DFT results

When CrMoF$_6$ (R$\bar{3}$) is calculated with PBE, the cell volume per atom is 14.0 Å³ per atom.

When BaAuF (Pnma) is calculated with r²SCAN, the cell volume per atom is 23.9 Å³ per atom.

We ran r²SCAN on YNiZn$_4$ (P$\bar{6}$m2) and found that its cell volume per atom is 15.8 Å³ per atom.

When Cs$_2$SrTa$_2$O$_7$ (Cmmm) is calculated with r2SCAN+rVV10, the cell volume per atom is 16.7 Å³ per atom.

We ran r²SCAN on Rb$_5$AgSe$_3$ (Cmc2$_1$) and found that its cell volume per atom is 43.5 Å³ per atom.

When NaTlCa$_2$S$_4$ (Cmmm) is calculated with r2SCAN+rVV10, the cell volume per atom is 22.4 Å³ per atom.

We ran r²SCAN on Li$_2$TaAs$_2$ (P$\bar{3}$m1) and found that its cell volume per atom is 17.1 Å³ per atom.

When PbHgF$_3$ (I4/mmm) is calculated with HSE06, the cell volume per atom is 17.8 Å³ per atom.

When tetragonal CsAuCl3 perovskite (I4/mmm) is calculated with r²SCAN, the cell volume per atom is 30.6 Å³ per atom. In the lab, it shows a volume of 30.49 Å³/atom (diffraction).

We ran r2SCAN+U on Ba$_2$FeO$_4$ (Cmce) and found that its cell volume per atom is 15.2 Å³ per atom.

We ran r2SCAN+U+rVV10 on K$_2$NiBrCl$_4$ (P4/mmm) and found that its cell volume per atom is 27.8 Å³ per atom.

When LiTiMnH$_6$ (F$\bar{4}$3m) is calculated with r²SCAN, the cell volume per atom is 6.2 Å³ per atom.

When Co$_2$CrBr$_6$ (Pnnm) is calculated with r2SCAN+U+rVV10, the cell volume per atom is 24.8 Å³ per atom.

We ran r2SCAN+U on CsW$_2$Cl$_7$ (P4$_2$/mmc) and found that its cell volume per atom is 26.6 Å³ per atom.

We ran r2SCAN+rVV10 on ordered UAs$_{0.5}$P$_{0.5}$ (R$\bar{3}$m) and found that its cell volume per atom is 23.8 Å³ per atom.

When KMn2AsTe (I4mm) is calculated with r2SCAN+rVV10, the cell volume per atom is 25.9 Å³ per atom.